Simulation summary

VMo4Si10 (I4/mmm), at 5 GPa by DFT-PBEsol -> unit-cell parameter a 3.147 Å, lattice parameter c 38.81 Å, theoretical density 6.182 g/cm^3, nearest-neighbor distance averaged over all atoms 2.547 Å, shortest V–X distance (X in the first shell) 2.531 Å, maximum distance from V to its first-shell neighbors 2.543 Å
VZn3 (Pm-3m), -3% biaxial strain in the (001) plane by DFT (LDA) -> V/N 12.5 Å^3/atom; vs measured: unstrained VZn3 (Pm-3m): volume 14.24 Å³/atom (diffraction)
Sc4AlGaN6 (P4/nmm, tetragonal), biaxially strained by +1.5% in the (100) plane by DFT-PBEsol -> lattice parameter c 26.52 Å, theoretical density 4.622 g/cm^3, nearest-neighbor distance averaged over all atoms 2.152 Å, shortest Sc–X distance (X in the first shell) 2.130 Å, maximum distance from Sc to its first-shell neighbors 2.351 Å, out-of-plane strain ε_⊥ for the (100) orientation -0.653 %
CoAl (R-3m, rhombohedral) by rev-vdW-DF2 -> formation energy -0.26 eV/atom; vs measured: CoAl (Pm-3m): formation enthalpy -26.4 kcal/mol (298 K)
SrAl2TiO6 (P4/mmm, tetragonal), lattice parameters set to SrAl2ZrO6 values by DFT-PBEsol -> theoretical minimum direct band gap 0.818 eV
Ba2ZrTaO6 (P4/mmm) by DFT-PBE -> V/N 14.6 Å^3/atom
AgIn3 (I4/mmm, tetragonal), biaxially strained by +2% in the (001) plane by DFT-PBEsol -> mean density of states in a window of roughly ±0.2 eV centred on E_F 0.414 states/eV per atom, ⟨v_F⟩ 12.62 10⁵ m/s, strain energy 4.733 meV atom⁻¹, average in-plane stress (tensile positive) 1.868 GPa
Mg2CdZn3O6 (R3, rhombohedral), uniaxial strain ε = +2.4% along [0001] by PET-OMat-S (machine-learned potential) -> strain energy 2.583 meV atom⁻¹, σ (uniaxial, tension positive) 2.785 GPa
ScInN2 (P4/mmm), +0.75% uniaxial strain along [001] by PET-OMat-S+D3(BJ) (machine-learned potential) -> V/N 12.1 Å^3/atom
Zn2Sc2O5 (P63/mmc), -2.25% biaxial strain in the (11-20) plane, other dimensions held by DFT-PBE -> average in-plane stress (tensile positive) -7.732 GPa
Hg3Sb2 (Pn-3m, cubic), lattice parameters set to Cd3Sb2 values by DFT-r2SCAN (remark: doubtful) -> mean density of states in a window of roughly ±0.2 eV centred on E_F 0.385 states/eV per atom
Hf3ScTi4Si8 (Pm, monoclinic), biaxially strained by +1.6% in the (001) plane by DFT-PBEsol -> maximum distance from Hf to its first-shell neighbors 2.882 Å, out-of-plane strain ε_⊥ for the (001) orientation -0.847 %